First-principles data

formula  symmetry  system  theory  remark  calculated band gap [eV]  measured
ZrMoN  P4/nmm, no. 129  -0.5% uniaxial strain along [110]  SCAN  -  0.00  -
CuNbO3  C2/m, no. 12  +2% biaxial strain in the (001) plane, other dimensions held  GW (G0W0 from r2SCAN)  -  2.28  unstrained CuNbO3 (C2/m): band gap = 2.0 eV
Cs2K2ZnP2  R-3m, no. 166  +0.75% biaxial strain in the (11-20) plane  HSEsol  -  1.49  -
TaPdGeSi  Pmn21, no. 31  -  HSE06  -  0.00  -
CsKLi2O2  Cm, no. 8  on the lattice of CsKIn2O2  HSE06  -  2.20  -
8H-ZnS  P63mc  +1.6% biaxial strain in the (11-20) plane  PBEsol  -  1.91  unstrained ZnS (8H, P63mc): band gap = 3.83 eV
KNaTeBr6  P312  -  HSE06  -  3.27  -
Sr3Li  Pm-3m, no. 221  -  LDA  -  0.00  -
Lu4S4TeSe  C2/m, no. 12  -  WC  -  1.64  -
CdSiF6  R-3, no. 148  -  HSE06  -  7.41  -
Ba3SrSn2S8  C2, no. 5  -  HISS  -  4.18  -
YCo3NiSn  P2/m, no. 10  -  PBEsol  -  0.00  -
disilver oxide  Fm-3m, no. 225  -  HSE06  -  0.00  Ag2O (Pn-3m): band gap = 1.2 eV (300 K)
Be2Zn2S3Se  Pm, no. 6  -  HSE06  -  3.67  -
AlLa2Y  I-4m2, no. 119  -  mBEEF  -  0.00  -
HfCrSi2C4  P3m1, no. 156  -  rMS-RPBEl  -  0.21  -
CdHgSeTe  R3m, no. 160  +3% biaxial strain in the (0001) plane  HSE06  -  0.28  -
NaPbTeF  P4/nmm  at 6 GPa  MGGAC  -  1.66  -
ruthenium monoboride  P-6m2, no. 187  +1% biaxial strain in the (10-10) plane  HSE06  -  0.00  -
BaSrZn2SiGa  P3m1  -  PBEsol  -  0.00  -
CaMn2As2  P-3m1, no. 164  -  HISS  not the ground state; doubtful  0.57  -
Mg4SSe3  Pm-3m, no. 221  -  LDA  -  1.84  -
TiTaGe  P4/nmm, no. 129  -  HSE06  -  0.00  -
BaCaAg2P2  P-3m1, no. 164  -  r2SCAN+D3(BJ)  -  0.27  -